Calculated properties

r2SCAN+rVV10 gives NbSbF10 (P-1) a maximum phonon wavenumber of 780 1/cm, a highest zone-center longitudinal optical phonon frequency of 780 1/cm, a phonon band center of 312 1/cm, a TD derived from the average phonon frequency of 599 K, a widest gap in the phonon density of states of 160 1/cm and a zero-point energy of 58.1 meV atom⁻¹. r²SCAN gives ThCr2Si2-type ScCo2Si2 a maximum phonon wavenumber of 490 1/cm, a phonon band center of 284 1/cm, a TD derived from the average phonon frequency of 544 K, a widest gap in the phonon density of states of 86 1/cm, a zero-point energy of 52.7 meV atom⁻¹ and a specific heat at constant volume at 298 K of 0.481 J/(g K). r²SCAN gives Mg2Sn3O8 (C2/m) a maximum phonon wavenumber of 714 1/cm, a highest zone-center longitudinal optical phonon frequency of 711 1/cm, a phonon band center of 376 1/cm, a TD derived from the average phonon frequency of 722 K, a widest gap in the phonon density of states of 0 1/cm and a zero-point energy of 69.9 meV atom⁻¹. r²SCAN predicts that YTaO4 (P21/c) has a maximum phonon wavenumber of 870 1/cm, a phonon band center of 357 1/cm, a TD derived from the average phonon frequency of 685 K, a widest gap in the phonon density of states of 0 1/cm, a zero-point energy of 66.4 meV atom⁻¹ and a specific heat at constant volume at 298 K of 0.343 J/(g K). r²SCAN predicts that NaVSe2 (R-3m) (remark: may be too low, without LO-TO splitting) has a maximum phonon wavenumber of 284 1/cm. r2SCAN+rVV10 gives CsBeCrSe3 (Cmcm) a maximum phonon wavenumber of 535 1/cm, a highest zone-center longitudinal optical phonon frequency of 535 1/cm, a phonon band center of 191 1/cm, a TD derived from the average phonon frequency of 366 K, a widest gap in the phonon density of states of 92 1/cm and a zero-point energy of 35.4 meV atom⁻¹. r²SCAN predicts that Al2GeO4F2 (Pnma) has a maximum phonon wavenumber of 916 1/cm, a highest zone-center longitudinal optical phonon frequency of 916 1/cm, a phonon band center of 453 1/cm, a TD derived from the average phonon frequency of 869 K, a widest gap in the phonon density of states of 30 1/cm and a zero-point energy of 84.2 meV atom⁻¹. r2SCAN+rVV10 gives Tl6SCl4 (P4/mnc) a maximum phonon wavenumber of 246 1/cm, a highest zone-center longitudinal optical phonon frequency of 242 1/cm, a phonon band center of 82 1/cm, a TD derived from the average phonon frequency of 157 K, a widest gap in the phonon density of states of 27 1/cm and a zero-point energy of 15.2 meV atom⁻¹. r²SCAN gives Ti5CuSb3 (P63/mcm) a maximum phonon wavenumber of 306 1/cm, a phonon band center of 183 1/cm, a TD derived from the average phonon frequency of 351 K, a widest gap in the phonon density of states of 14 1/cm, a zero-point energy of 34.0 meV atom⁻¹ and a specific heat at constant volume at 298 K of 0.313 J/(g K). r²SCAN gives BaWTeO5F2 (P21/c) a maximum phonon wavenumber of 939 1/cm, a highest zone-center longitudinal optical phonon frequency of 939 1/cm, a phonon band center of 326 1/cm, a TD derived from the average phonon frequency of 625 K, a widest gap in the phonon density of states of 55 1/cm and a zero-point energy of 60.6 meV atom⁻¹. r²SCAN gives Sr2Cu2S3 (C2/m) a maximum phonon wavenumber of 322 1/cm, a highest zone-center longitudinal optical phonon frequency of 318 1/cm, a phonon band center of 165 1/cm, a TD derived from the average phonon frequency of 316 K, a widest gap in the phonon density of states of 11 1/cm and a zero-point energy of 30.7 meV atom⁻¹. r2SCAN+rVV10 predicts that Ba2InBiO (P21/m) has a maximum phonon wavenumber of 426 1/cm, a highest zone-center longitudinal optical phonon frequency of 426 1/cm, a phonon band center of 128 1/cm, a TD derived from the average phonon frequency of 246 K, a widest gap in the phonon density of states of 77 1/cm and a zero-point energy of 23.9 meV atom⁻¹. r²SCAN gives Gd2Mo3O12 (C2/c) a maximum phonon wavenumber of 956 1/cm, a highest zone-center longitudinal optical phonon frequency of 956 1/cm, a phonon band center of 378 1/cm, a TD derived from the average phonon frequency of 724 K, a widest gap in the phonon density of states of 192 1/cm and a zero-point energy of 70.2 meV atom⁻¹. r2SCAN+U predicts that CoF2 (Fm-3m) has a maximum phonon wavenumber of 475 1/cm, a phonon band center of 271 1/cm, a TD derived from the average phonon frequency of 521 K, a widest gap in the phonon density of states of 0 1/cm, a zero-point energy of 50.5 meV atom⁻¹ and a specific heat at constant volume at 298 K of 0.660 J/(g K). In experiments on CoF2 (P42/mnm), the Debye temperature is 428 K (from elastic constants). r²SCAN gives Gd2Pd2O5 (P42/m) a maximum phonon wavenumber of 617 1/cm, a highest zone-center longitudinal optical phonon frequency of 611 1/cm, a phonon band center of 315 1/cm, a TD derived from the average phonon frequency of 604 K, a widest gap in the phonon density of states of 0 1/cm and a zero-point energy of 58.6 meV atom⁻¹. r2SCAN+U gives FeP2O7 (P21/m) (remark: may be too low, without LO-TO splitting) a maximum phonon wavenumber of 1128 1/cm.